DFT results

C54 titanium disilicide, (001) plane strained biaxially by -1% / PBEsol / electron-phonon coupling constant λ: 0.260 / conduction-electron mean free path at 300 K: 12.95 nm
Al$_3$P$_2$As [I-4m2, no. 119] / PET-MAD-S 1.6 (machine-learned potential) (remark: without LO-TO splitting) / highest-frequency Γ mode without LO–TO splitting: 444 cm⁻¹
2H-silicon carbide, (10-10) plane strained biaxially by -0.75% / PBE+D3(BJ) / energy relative to the unstrained structure: 2.111 meV per atom / average in-plane normal stress (+ tensile, − compressive): -4.286 GPa
beta-lithium antimonide, -0.5% axial strain in the [111] direction / revTPSS / energy relative to the unstrained structure: 0.554 meV per atom / axial stress under uniaxial loading (tensile positive): -0.528 GPa
GaAl$_2$P$_2$As [I-4m2, no. 119] / PBE / E$_{form}$: -0.50 eV per atom
InGaN$_2$ [R3m, no. 160] / HSE06@PBE / calculated E$_g$: 1.21 eV; vs measured: In0.5Ga0.5N (alloy, wurtzite, P63mc): band gap = 1.75 eV (film, 295 K, optical absorption)
TaWMo$_2$ [Fm-3m, no. 225] / r²SCAN / average volume per atom: 16.2 Å³ per atom
BAlN2 [P-4m2] / PBEsol / CBM effective mass: 0.42 mₑ
Mg6CdIn [P-6m2] / PBEsol / density of states within about 0.4 eV of the Fermi energy: 0.382 states/eV per atom / highest Γ-point phonon frequency of the simulation cell: 258.1 cm⁻¹ / Mg$_3$Cd–Mg$_3$In mixing energy (P63/mmc endmembers as reference): 4.880 meV per atom
zinc silicon nitride [P3m1, no. 156] / PBEsol / Θ$_D$ (elastic): 670.8 K
Heusler YCu$_2$In / LDA / wavenumber of the lowest-lying optical phonon at the Brillouin zone centre (negative if imaginary): 112.0 cm⁻¹
NbMo2 [I4/mmm] / r²SCAN / Θ$_D$ (elastic): 427.3 K
AlH3 [R-3c], at 10 GPa / PBE / average volume per atom: 6.9 Å³ per atom; vs measured: AlH3 (Pnnm) at ambient pressure: volume = 9.52 Å³/atom (293 K, diffraction)
CsK2Sb [Fm-3m], at 3 GPa / PET-OMat-S+D3(BJ) (machine-learned potential) / average volume per atom: 33.9 Å³ per atom
WAlN$_2$ [P3m1, no. 156] / PBEsol / second-order elastic constant C$_{13}$: 160.2 GPa / second-order elastic constant C$_{33}$: 577.8 GPa / second-order elastic constant C$_{44}$: 70.72 GPa / unscreened plasma energy averaged over polarisation directions: 3.466 eV / intraband plasma frequency ω$_p$ (E ∥ ab): 3.223 eV / Drude plasma frequency for light polarized along c: 3.907 eV
CoTe [P63/mmc] / PET-OMat-S (machine-learned potential) / average volume per atom: 17.5 Å³ per atom